DFT results

crystal; space group; case; observed; method; remark; result
Hf₂CoN₂; I4/mmm, #139; -; -; r2SCAN; doubtful; largest atomic spin magnetic moment 1.043 Bohr magnetons
tetragonal rutile vanadium dioxide; -; uniaxial [110] strain of -3%; "unstrained VO2 (rutile, P42/mnm): a = 4.554, c = 2.856 Å (high-temperature metallic phase); unstrained VO2 (tetragonal, P42/mnm): density = 4.65 g/cm³ (theoretical density)"; r2SCAN; -; "c 2.869 angstrom; D_calc 4.798 g/cm^3; ⟨dNN⟩ 1.894 angstrom; smallest first-neighbour distance of oxygen 1.872 angstrom; largest O–ligand distance in the first coordination shell 1.927 angstrom; avg. transverse strain εT 0.514 %"
Sc₄Co₂NiZn; R-3m, #166; uniaxial [1-100] strain of +3%; -; HSE06; -; calculated E_gap 0.00 eV
2H-tungsten telluride; P6₃/mmc, #194; uniaxial [11-20] strain of -0.75%; -; rev-vdW-DF2; doubtful; threshold energy for strong absorption (10 per micrometer) 1.369 eV
C10H8As3O6V; C2; -; -; rVV10; -; heat of formation -0.26 eV per atom
BeMg3TeS3; Amm2; -; -; PBEsol; -; "longitudinal wave velocity of the polycrystalline aggregate 5.473 km/s; S-wave velocity of the polycrystalline material 2.676 km/s; Debye temperature from elastic constants 316.8 K"
C3H12GaN; R3m; -; -; r2SCAN+D3(BJ); doubtful; me* 2.11 mₑ
Cr₃Pt₄Cu; P4/mmm, #123; -; -; LDA; "not the ground state; doubtful"; largest atomic spin magnetic moment 0.000 Bohr magnetons
α-MoO3; Pnma; -; band gap = 2.9 eV (crystalline); DSH; -; calculated E_gap 3.88 eV
Sr₂RuPbO₆; P4/mmm, #123; -; -; PBEsol; -; "density of states within about 0.2 eV of the Fermi energy 0.333 states/eV per atom; degree of spin polarisation around EF -75.97 %"
Rh₂NiCuAl₄; Amm2, #38; -; -; HSE06; -; average volume per atom 12.8 Å³ per atom
Co₂AgCu; P4mm, #99; -; -; HISS; -; magnetization M 1.05 μB/atom
MgAl₂GeO₆; R-3, #148; -; -; LDA; -; average volume per atom 9.9 Å³ per atom
InGa₅P₆; Pmm2, #25; -; -; PBEsol; doubtful; me* 0.19 mₑ
C4Cl3CoO4Ge; R3; -; -; rev-vdW-DF2; doubtful; reciprocal of the direction-averaged inverse hole effective mass 8.264 mₑ
Pb₂GeCdTe₄; Cmmm, #65; -; -; PET-OMat-S (machine-learned potential); -; bulk modulus K 41 GPa
BaTeCl; C2/m, #12; -; -; HSE06; -; average volume per atom 34.9 Å³ per atom
LaYTa₂O₈; P2, #3; -; -; HSE06; -; calculated E_gap 5.55 eV
Au₃Cu; Pm-3m, #221; -; -; PBEsol; -; "average Fermi velocity 8.201 10⁵ m/s; G_Hill 35.74 GPa; E_VRH 100.3 GPa; C11 203.1 GPa; C12 158.8 GPa; C44 49.27 GPa"
cuprous ferrite; P6₃/mmc, #194; ferromagnetic alignment; CuFeO2 (R-3m): volume = 11.41 Å³/atom (diffraction); PBEsol; -; average volume per atom 9.7 Å³ per atom
NaBa₂O₆At; Fm-3m, #225; uniaxial [001] strain of -2.4%; -; PBEsol; -; calculated E_gap 1.06 eV
AgH₄C₂N₃O₂; P2₁/c, #14; -; -; revPBE0; -; calculated lowest direct band-gap energy E_dir 4.640 eV
C₈H₉NOS; P-1, #2; 1.5 GPa; -; rVV10; -; reciprocal of the direction-averaged inverse hole effective mass 2.384 mₑ
CdAlInS₂Te₂; C2, #5; -; -; PET-OMat-S (machine-learned potential); -; heat of formation -0.60 eV per atom
rock-salt tin monoselenide; -; -; volume = 27.27 Å³/atom (diffraction); r2SCAN+rVV10; -; average volume per atom 26.9 Å³ per atom
H₄CrO₂I₂; Pmna, #53; 2.5 GPa; -; rev-vdW-DF2; -; "largest atomic spin magnetic moment 3.593 Bohr magnetons; median of the optical transition energies 4.547 eV"
Pb₂SBr₂; R-3m, #166; -; -; BEEF-vdW; -; average volume per atom 34.3 Å³ per atom
Sb₂PTe₃; Cm, #8; ε = +1% along [001], all other strain components zero; -; r2SCAN+D3(BJ); -; calculated E_gap 0.00 eV
UCdO4; Cmmm; +2.4% uniaxial strain along [001]; unstrained UCdO4 (Cmmm): volume = 14.09 Å³/atom (diffraction); SCAN; -; average volume per atom 14.2 Å³ per atom
PtAl₅; P-3m1, #164; lattice parameters set to NiAl₅ values; -; WC; -; density of states within about 0.2 eV of the Fermi energy 0.358 states/eV per atom
CaPb2O5; C2/c; -; -; HSE06; -; average volume per atom 15.5 Å³ per atom
Zr2Ti2CN3; R3m; +2.4% uniaxial strain along [0001], other dimensions held; -; CHGNet 0.3.0 (machine-learned potential); -; "E_strain 5.448 meV per atom; uniaxial tensile stress (negative in compression) 6.367 GPa"